First-principles data

According to LDA, ordered In0.5Ga0.5S0.25Se0.75 in P3m1 has a calculated minimum direct energy gap of 0.247 eV.

According to HSE06, ordered InP0.5As0.5 in Cm has a calculated minimum direct energy gap of 0.848 eV.

At the vdW-DF-cx level, ordered In0.5Ga0.375Al0.125N in P3m1 (biaxial ε∥ = -1%, (11-20) plane) (remark: doubtful: the gap is so narrow that the bands may be crossed or inverted) shows a calculated minimum direct energy gap of 0.111 eV.

At the HSE06@PBE level, GaAlO3 in R3c (-3% biaxial strain in the (0001) plane) shows a calculated minimum direct energy gap of 5.775 eV. As measured, GaAlO3 (alloy, R-3c) has a band gap of 6.45 eV (film, XPS energy-loss onset).

At the PBEsol level, Al2PAs in R3m (+2.4% biaxial strain in the (0001) plane, other dimensions held) shows a calculated minimum direct energy gap of 1.810 eV.

At the PBE+D3(BJ) level, ordered InSe0.5S0.5 in P-6m2 shows a calculated minimum direct energy gap of 0.510 eV.

According to PBEsol, Sc2InGaO6 in R3 (+1.2% uniaxial strain along [11-20]) has a calculated minimum direct energy gap of 3.296 eV.

At the r2SCAN+rVV10 level, the strontium tin sulfide SrSnS3 in Pnma ([100] axis strained by +4.5%, remaining dimensions unchanged) shows a calculated minimum direct energy gap of 1.358 eV.